Computed values

Na₂MgSnSe₄ (No. 82), (100) facet, 10.3 Å film | HISS | calculated smallest direct gap: 3.088 eV
iron carbodiimide (FeCN₂) (No. 194) | DFT (PBEsol) (remark: not the ground state) | volume: 9.7 Å³/atom; vs experiment: volume 10.87 Å³/atom (293 K, diffraction)
Ti₆Al₂N (No. 164), neutral Ti-on-Al antisite (Ti_Al), 27-atom cell, from the pure elements | r2SCAN meta-GGA | formation energy: 1.45 eV
BaAuSbSe₃ (No. 11), (010) facet, 6.1 Å film | rev-vdW-DF2 | electron affinity: 3.76 eV
ZnAs2 (P21/c), (001) surface, 7.8 Å film | optB88-vdW | ionization energy: 4.81 eV
YbAu₂Si₂ (No. 139), (100) facet, 4.3 Å film | HSE06 hybrid DFT (remark: doubtful) | work function: 4.22 eV
YNi₄Ga₂Al (No. 166), (101̄0) facet, 3.5 Å film | DFT (PBEsol) (remark: doubtful) | density of states within about 0.2 eV of the Fermi level: 0.473 states/eV per atom
Rb2ReI6 (Fm-3m), (111) surface, 13.0 Å film | HSE12 (remark: not the ground state) | largest spin moment on one atom: 2.465 μB
MgCuP (F-43m) | DFT (PBEsol) (remark: without LO-TO splitting) | highest zone-center phonon frequency: 334 cm-1
Ca₄PbTe₅ (No. 139) | r²SCAN+rVV10 | volume: 32.5 Å³/atom
Zr₃AlN (No. 63) | DFT (PBEsol) | bulk modulus: 144 GPa
InCuHfS3 (P21/m) | r2SCAN meta-GGA | formation energy: -1.10 eV/atom
Mn₂CoAl (No. 216), Ag atom occupying a Mn lattice site (Ag_Mn) (next to 4 Al and 4 Mn), 12.5% Ag | DFT (PBEsol) (remark: doubtful: the moment doesn't fit the electron count, so bands are partly filled on this k-mesh) | net spin moment of the cell: 11.2 μB | largest spin moment on one atom: 2.620 μB
Ti₂TaAl₉ (No. 69), neutral Ti vacancy defect (Vac_Ti), 36-atom cell, from the pure elements | HSE06 hybrid DFT (remark: doubtful: it includes the strain energy of another functional's geometry) | formation energy: 2.40 eV
silver indium selenide (AgInSe₂) (No. 160), (112̄0) facet, 6.5 Å film | r2SCAN meta-GGA | ionization energy: 5.58 eV
La₃HfBi₅ (No. 193), Pb atom occupying a Bi lattice site (Pb_Bi) (7-fold site), 5% Pb | HSE06 hybrid DFT | density of states within about 0.4 eV of the Fermi level: 0.263 states/eV per atom